Computed values

When cubic Al4CoRu3 (Im-3m) is calculated with DFT (PBE), the Voigt–Reuss–Hill shear modulus is 105.6 GPa, the aggregate Young's modulus Y (VRH) is 268.8 GPa, the alloy formation enthalpy from the Pm-3m parent compounds AlRu and AlCo is 0.941 meV atom⁻¹, the Voigt-Reuss-Hill Poisson ratio ν_VRH is 0.272, the isotropic aggregate VP is 6.743 km s⁻¹ and the shear sound speed (polycrystalline) is 3.773 km s⁻¹.
We ran DFT (PBEsol) on a neutral Sc-on-Al antisite in ScInAlN3 (P3m1) (under -1.5% of biaxial strain in the (0001) plane, 24-atom cell) and found that its computed largest energy gap near the Fermi level is 1.270 eV and its computed HOMO-LUMO gap is 1.270 eV.
We ran DFT (PBEsol) on trigonal Li2MgAg3 (P-3m1) (remark: doubtful: it includes the strain energy of another functional's geometry) and found that its E_form is -0.20 eV per atom.
We ran r2SCAN+D3(BJ) on monoclinic BiSb3Se2Te4 (Pm) and found that its me* is 0.21 m0.
When the (0001) face of trigonal tellurium (9.9 Å thick) is calculated with DFT-LDA, the workfunction is 4.56 eV. In experiments on Te (P3121), the work function is 4.8 eV (approximate value).
When the (010) face of orthorhombic TaWGe2Si2 (Amm2) (4.6 Å thick) is calculated with DFT-LDA (remark: doubtful: it includes the strain energy of another functional's geometry), the γ_surf is 2.13 J m-2.
We ran LDA (VWN) on a sheet of 3R-MoS2 (R3m) (2 layers) (remark: doubtful) and found that its me* is 0.76 m0.
When Cs2InAlBr2Cl4 (I4/mmm) is calculated with HSE06 hybrid DFT, the computed band gap is 3.05 eV.
When monoclinic TiHf2NbO8 (C2/m) is calculated with DFT (PBE), the E_form is -3.14 eV per atom.
We ran PBE0@PBE on a two-dimensional (2D) nanosheet of 3R-molybdenum ditelluride (3-layer slab) and found that its computed direct gap Eg,dir is 2.029 eV. In experiments on MoTe2 (P63/mmc), the smallest direct gap is 1.06 eV (roughly, as the A exciton's energy, at an unstated temperature, by spectroscopic ellipsometry, on exfoliated multilayer flakes).
We ran DFT (PBEsol) on 2H-SiGe and found that its second-order elastic constant C44 is 45.14 GPa, its Voigt-Reuss-Hill Poisson ratio ν_VRH is 0.215, its isotropic aggregate VP is 6.315 km s⁻¹, its shear sound speed (polycrystalline) is 3.803 km s⁻¹ and its θD from the mean sound velocity is 452.2 K.
We ran DFT (PBE) on PtNiS2 (R3m) and found that its D(E) averaged from about 0.2 eV below to about 0.2 eV above EF is 0.594 states/eV per atom and its mean Fermi velocity ⟨vF⟩ is 4.717 10⁵ m/s.
When the (11-20) surface of In4NPAs2 (R3m) (4.1 Å film) is calculated with r2SCAN meta-GGA, the VBM depth below vacuum is 5.57 eV.
We ran DFT (PBEsol) on the (100) face of rutile vanadium dioxide (P42/mnm) (9.1 Å thick) and found that its workfunction is 5.71 eV. Measurements on VO2 (P21/c) find a work function of 4.81 eV.
When a two-dimensional (2D) nanosheet of rhombohedral bismuth telluride (R-3m) (1 ML) is calculated with SevenNet-0+D3(BJ) (machine-learned potential), the cleavage energy is 0.42 J m-2.
We ran DFT (PBE) on monoclinic Ge2BiSbTe2Se3 (Cm) and found that its average nearest-neighbor distance around Te (CN = 2) is 2.930 angstrom and its average nearest-neighbor distance around Se (CN = 2) is 2.751 angstrom.